Simulation summary

SrLi<sub>2</sub>Pt in Cmcm, orthorhombic
functional: HSE
volume: 22.9 Å³ per atom

Co<sub>3</sub>PdTe<sub>8</sub> in C2/m, monoclinic, uniaxial strain ε = +1.6% along [010]
functional: r²SCAN
volume: 23.9 Å³ per atom

BaIrPtO<sub>6</sub> in P312, trigonal, +1% (0001) biaxial strain
functional: r²SCAN
volume: 15.5 Å³ per atom

SnLaSbO6 in P-31c
functional: TM
volume: 14.3 Å³ per atom

PdO<sub>2</sub>F in C222<sub>1</sub>, orthorhombic, +3% (010) biaxial strain
functional: PET-OMAD-S (machine-learned potential)
volume: 11.9 Å³ per atom

Sn3CdS4 in Pm-3m, -0.8% biaxial strain in the (001) plane
functional: MACE-MPA-0 (machine-learned potential)
volume: 23.8 Å³ per atom

Ta<sub>2</sub>WGe<sub>2</sub> in P4/mbm, tetragonal, +1.5% (001) biaxial strain
functional: r2SCAN+SOC
volume: 16.3 Å³ per atom

LaScAl<sub>2</sub>O<sub>6</sub> in P4/mmm, tetragonal, under 6 GPa pressure
functional: r²SCAN
volume: 9.9 Å³ per atom

TiV<sub>4</sub> in Fmmm, orthorhombic
functional: MACE-MPA-0 (machine-learned potential)
volume: 14.0 Å³ per atom

HfSnSe4 in P-3m1
functional: PET-OMAD-S+D3(BJ) (machine-learned potential)
volume: 23.4 Å³ per atom

LaLuAl<sub>2</sub>O<sub>6</sub> in P4/mmm, tetragonal
functional: r²SCAN
volume: 10.3 Å³ per atom

La<sub>2</sub>CoAg in P4/mmm, tetragonal
functional: GGA-PBEsol
volume: 23.0 Å³ per atom

Nb<sub>2</sub>Ga<sub>3</sub> in Cmcm, orthorhombic
functional: SevenNet-0 (machine-learned potential)
volume: 16.7 Å³ per atom

V<sub>4</sub>Mo<sub>3</sub>Ru<sub>2</sub> in P-3m1, trigonal, under 2 GPa pressure
functional: SOGGA
volume: 13.6 Å³ per atom

Ag2ZnSiO4 in Pc, +0.8% biaxial strain in the (001) plane
functional: r²SCAN
volume: 13.1 Å³ per atom
experiment: unstrained Ag2ZnSiO4 (Pc): volume 12.98 Å³/atom (diffraction)

MgScRhPt in P-42m, tetragonal
functional: SG4
volume: 15.8 Å³ per atom

KAgO2 in Pmmm
functional: SCAN
volume: 15.5 Å³ per atom

FePt<sub>4</sub>PdP in P4/mmm, tetragonal
functional: r²SCAN
volume: 14.9 Å³ per atom

RbCuMnTe<sub>2</sub> in I-4m2, tetragonal, uniaxial strain ε = +1.2% along [001]
functional: GGA-PBEsol
volume: 27.7 Å³ per atom

Mo<sub>5</sub>Ir<sub>3</sub>Ni<sub>2</sub> in Cm, monoclinic, under 10 GPa pressure
functional: r2SCAN+rVV10
volume: 13.6 Å³ per atom

TaSiC<sub>2</sub> in Pmm2, orthorhombic
functional: MACE-MPA-0 (machine-learned potential)
volume: 11.4 Å³ per atom

Ca<sub>3</sub>HfMn<sub>2</sub>O<sub>9</sub> in P-3m1, trigonal
functional: HSE
volume: 11.3 Å³ per atom

InSe in C2/m, monoclinic, uniaxial strain ε = -2% along [100]
functional: rVV10
remark: doubtful: it relaxed to a cell whose proportions differ from the given one's by over 8%
volume: 28.2 Å³ per atom

Ta<sub>4</sub>NbV<sub>3</sub>Fe<sub>4</sub> in P2/m, monoclinic
functional: vdW-DF2
volume: 15.1 Å³ per atom

FeNi<sub>3</sub> in I4/mmm, tetragonal
functional: HSE03
volume: 11.3 Å³ per atom
experiment: FeNi3 (Pm-3m): volume 11.14 Å³/atom (diffraction)

CdHg2ZnTe4 in I-4, -1.6% biaxial strain in the (001) plane
functional: SOGGA
volume: 31.9 Å³ per atom

Ag<sub>8</sub>Ge in I4/mmm, tetragonal
functional: mBEEF
volume: 17.4 Å³ per atom

Cu2ZnSnS4 in I-4, +1.6% biaxial strain in the (110) plane
functional: BEEF-vdW
volume: 21.3 Å³ per atom
experiment: unstrained Cu2ZnSnS4 (I-4): volume 20.02 Å³/atom (293 K, diffraction)

BaMn<sub>2</sub>Ge<sub>2</sub> in I4/mmm, tetragonal, spin-unpolarized
functional: vdW-DF2
volume: 22.4 Å³ per atom

B2 NiAl in Pm-3m, cubic
functional: CHGNet 0.3.0 (machine-learned potential)
volume: 12.0 Å³ per atom
experiment: volume 11.96 Å³/atom (diffraction)

NbCr3Al2C2 in P3m1
functional: HSE
volume: 11.6 Å³ per atom

V<sub>5</sub>MoRu<sub>4</sub> in P4/mmm, tetragonal
functional: GGA-PBEsol
volume: 13.3 Å³ per atom